First-principles data

When InGaAlP3 in Imm2 (-1.5% biaxial strain in the (001) plane) is calculated with MACE-MPA-0 (machine-learned potential), the volume per atom is 22 Å³ per atom.
When In2AlN3 in I-4m2, no. 119 is calculated with RPBE, the calculated minimum direct energy gap is 0.469 eV.
When YSc3AlN5 in Imm2, no. 44 (-1.2% equibiaxial strain in (010)) is calculated with MACE-MPA-0 (machine-learned potential), the energy relative to the unstrained structure is 4.513 meV/atom and the ⟨σ_∥⟩ (tension positive) is -5.323 GPa.
When Ba2ZrPbO6 in I4/m, no. 87 is calculated with optB88-vdW, the volume per atom is 16 Å³ per atom.
When ordered In0.75Al0.25N in Pm, no. 6 (-1.5% equibiaxial strain in (001)) is calculated with PBEsol, the electron effective mass is 0.08 mₑ.
We ran PBE on Pb2TlTaO6 in Fm-3m, no. 225 and found that its volume per atom is 15 Å³ per atom.
When ordered Ta0.5Nb0.5WCN in Pmm2, no. 25 (+1.5% equibiaxial strain in (001)) is calculated with r²SCAN, the cell length a is 2.902 angstrom, the b-axis lattice constant is 2.980 angstrom, the c lattice constant is 10.08 angstrom, the crystal density is 13.21 g/cm3, the average distance from each atom to its closest neighbor is 2.220 angstrom and the shortest Ta nearest-neighbour distance is 2.198 angstrom.
We ran LDA on B2 TiAu and found that its density of states within about 0.2 eV of the Fermi energy is 1.726 states/eV per atom, its ⟨v_F⟩ is 2.691 10⁵ m/s, its spin polarisation in the vicinity of the Fermi level is 4.44 % and its maximum local spin moment is 0.088 Bohr magnetons. In the lab, TiAu (Pmma) shows an ordered moment of 0.15 μB (for Ti, at 2 K, by neutron diffraction, on a polycrystal).
When ordered ZnS0.5Se0.5 in P3m1, no. 156 (+1% equibiaxial strain in (0001)) is calculated with mBJ, the harmonic mean of the directional hole effective masses is 0.627 mₑ.
When TaMoSe4 in P-6m2, no. 187 (in the unit cell of TaMoS4) is calculated with rev-vdW-DF2, the density of states within about 0.2 eV of the Fermi energy is 0.476 states/eV per atom.
We ran PET-OMAD-S+D3(BJ) (machine-learned potential) on MoW3S6Se2 in Cm and found that its E_form is -0.9 eV/atom.
We ran r²SCAN on TiTaNbN3 in Imm2, no. 44 (+0.5% uniaxial strain parallel to [010]) and found that its longest Ti–neighbour distance in the first coordination sphere is 2.190 angstrom and its average transverse strain is -0.109 %.
We ran LDA on Pb3ZrHf2O9 in P4/mmm, no. 123 and found that its cell length a is 4.089 angstrom, its c lattice constant is 12.27 angstrom, its crystal density is 9.821 g/cm3, its average distance from each atom to its closest neighbor is 2.210 angstrom, its shortest Zr nearest-neighbour distance is 2.045 angstrom and its longest Zr–neighbour distance in the first coordination sphere is 2.065 angstrom.
We ran r²SCAN on W3MoO12 in I4mm (remark: doubtful) and found that its harmonic mean of the directional hole effective masses is 1.619 mₑ.
When NiCoIrAl3 in P4mm is calculated with PBE, the volume per atom is 13 Å³ per atom.
When dicesium trisulfide in Cmc21, no. 36 (shear strain of +3.6% between the [010] and [001] directions) is calculated with r2SCAN+rVV10, the harmonic mean of the directional hole effective masses is 3.152 mₑ, the energy relative to the unstrained structure is 0.923 meV/atom and the shear stress is 0.243 GPa.